First-principles data

1. kambaldaite (NaNi<sub>4</sub>(CO<sub>3</sub>)<sub>3</sub>(OH)<sub>3</sub>·3H<sub>2</sub>O): r2SCAN+U formation energy from the elements -1.35 eV/atom
2. Tm<sub>6</sub>MnSn<sub>2</sub>S<sub>14</sub> (P3, trigonal): r2SCAN (remark: 4f moments left out; the magnetic order is undecided) magnetization M 0.22 Bohr magnetons per atom
3. In<sub>2</sub>GeTe (I-42d, tetragonal): r2SCAN+rVV10 maximum directional lattice thermal conductivity at 300 K from the Boltzmann transport equation with r2SCAN 5.63 W m⁻¹ K⁻¹
4. Pd3Ge4 (R-3m), wavelength: 633, thickness: 10: PBEsol smallest principal plasma frequency ħω_p 5.23 eV, ω<sub>p</sub>,mid/ω<sub>p</sub>,max (principal values) 1, power reflection coefficient at 633 nm 60 %, plasmonic quality factor −ε<sub>1</sub>/ε<sub>2</sub> at 633 nm 0.39, L* 82, CIELAB a* 0.00
5. Nb<sub>4</sub>GaC<sub>3</sub> (0001) surface (P6<sub>3</sub>/mmc, hexagonal): r2SCAN γ<sub>surf</sub> 2.34 J/m²
6. Zr6Co2N (C2/m), (310) surface: r2SCAN γ<sub>surf</sub> 1.79 J/m²
7. Lu<sub>5</sub>Ge<sub>4</sub> (Cmce, orthorhombic): r2SCAN volumetric mass density 9.61 g/cm³, energy relative to the most stable decomposition products -2 meV/atom, atomization energy per atom 5.04 eV/atom, N(E<sub>F</sub>) 0.33 per eV per atom
8. zinc-blende CdS: HSE06 volume per atom 25.5 Å³ per atom [lab value: volume = 24.81 Å³/atom (diffraction)]